With PET-OMat-S (machine-learned potential), we obtain for Ge3Sn2C3 (P3m1) an atomic volume of 16.7 Å^3/atom.
With rVV10, we obtain for MnTaSe2Te2 (P-6m2) (remark: not the ground state) a density of 7.347 g/cm^3, an average distance from each atom to its closest neighbor of 2.669 Å, a length of lattice vector a of 3.579 Å, a c-axis length of 13.22 Å and a ⟨d⟩ from the Mn site to its 6 NNs of 2.686 Å.
Calculations on YScTi2O7 (C2) (+1% uniaxial strain along [100]) with PBEsol yield a hole conductivity effective mass (directional harmonic mean) of 1.691 m0, a total energy per atom referenced to zero strain of 0.550 meV per atom and a uniaxial tensile stress (negative in compression) of 1.300 GPa.
Calculations on Sn3P4 (P6_3/m) with PET-OMat-S (machine-learned potential) yield an enthalpy of formation of 0.23 eV atom⁻¹.
Calculations on an ultrathin sheet of ordered AlSe0.5S0.5 (+2% biaxial strain in its plane) with r2SCAN yield an EA of 3.88 eV.
Calculations on MgSn4S3Se2 (Cm) with PBE yield a density of 4.948 g/cm^3, an average distance from each atom to its closest neighbor of 2.742 Å, a length of lattice vector a of 13.74 Å, a length of lattice vector b of 4.116 Å, a c-axis length of 10.30 Å and a conventional unit-cell parameter β of 119.8 °.
With LDA, we obtain for W4S3Se5 (P3m1) (+2% biaxial strain in the (0001) plane) a hole conductivity effective mass (directional harmonic mean) of 0.767 m0.
With SevenNet-l3i5 (machine-learned potential), we obtain for HfMo2TiO8 (P2/m) (+1.5% uniaxial strain along [001], other dimensions held) a total energy per atom referenced to zero strain of 1.983 meV per atom and a uniaxial tensile stress (negative in compression) of 3.537 GPa.
With r²SCAN+rVV10, we obtain for Ge3SSe2 (I4/mmm) (remark: doubtful: it includes the strain energy of another functional's geometry) an enthalpy of formation of -0.18 eV atom⁻¹.
With PBE, we obtain for LaLuO2S (P3m1) (+1.5% biaxial strain in the (0001) plane, other dimensions held) a frequency of the lowest Γ-point optical mode (negative values denote imaginary frequencies) of 45.09 cm-1.
With PBEsol, we obtain for NiFe (P-6m2) a magnetization M of 1.56 μB per atom. In the lab, NiFe (alloy, Fm-3m) shows a saturation moment per atom of 1.64 μB (magnetic induction).
Calculations on W2ReO9 (P-3m1) (+1.6% biaxial strain in the (0001) plane) with PBEsol yield a DOS near EF (about ±0.4 eV) of 0.142 states/eV per atom, a total energy per atom referenced to zero strain of 6.129 meV per atom and an average in-plane stress (tensile positive) of 4.690 GPa.
Calculations on VHfTa2Si2 (Amm2) (at 6 GPa) with optB88-vdW yield a DOS near EF (about ±0.2 eV) of 0.678 states/eV per atom.
Calculations on CuPt-ordered GaP0.5As0.5 (+2.25% biaxial strain in the (0001) plane, other dimensions held) with PBE yield a hole conductivity effective mass (directional harmonic mean) of 0.086 m0, a total energy per atom referenced to zero strain of 11.07 meV per atom and an average in-plane stress (tensile positive) of 3.505 GPa.
With PET-MAD-S 1.6 (machine-learned potential), we obtain for ordered NiGe0.5Si0.5 (Pmc2_1) (+0.5% biaxial strain in the (010) plane) a total energy per atom referenced to zero strain of 0.442 meV per atom and an average in-plane stress (tensile positive) of 1.083 GPa.
Calculations on SnO2 (P3121) with LDA yield a conduction-band effective mass of 0.22 m0. As measured, SnO2 (P42/mnm) has an electron mass of 0.3 m_e (density-of-states).